* ordered Mg0.375Zn0.625O in No. 8: rigid-ion Morse (force field) volume per atom 11.8 Å^3/atom
* Si2CGe in No. 8, +1% isotropic strain within the (010) plane: PBEsol volume per atom 15.2 Å^3/atom
* AlB2-type MgB2 in P6/mmm, +3% uniaxial strain along [1-100]: PET-OMAD-S (machine-learned potential) volume per atom 9.7 Å^3/atom [experiment: unstrained MgB2 (P6/mmm): volume = 9.68 Å³/atom (diffraction)]
* CuMnO2 in No. 2, uniaxial strain ε = +3% along [001]: SevenNet-0 (machine-learned potential) volume per atom 12.2 Å^3/atom [experiment: unstrained CuMnO2 (C2/m): volume = 11.38 Å³/atom (diffraction)]
* V2CrTa3C6 in C2/m: PBEsol volume per atom 9.9 Å^3/atom
* WMo2 in No. 164, +2.4% isotropic strain within the (0001) plane: EAM (force field) volume per atom 16.2 Å^3/atom
* ordered GaP0.25As0.75 in No. 38: PET-OMat-S (machine-learned potential) volume per atom 23.1 Å^3/atom
* BaTiTe3 in P63/mmc, +2% biaxial strain in the (0001) plane: r2SCAN volume per atom 33.6 Å^3/atom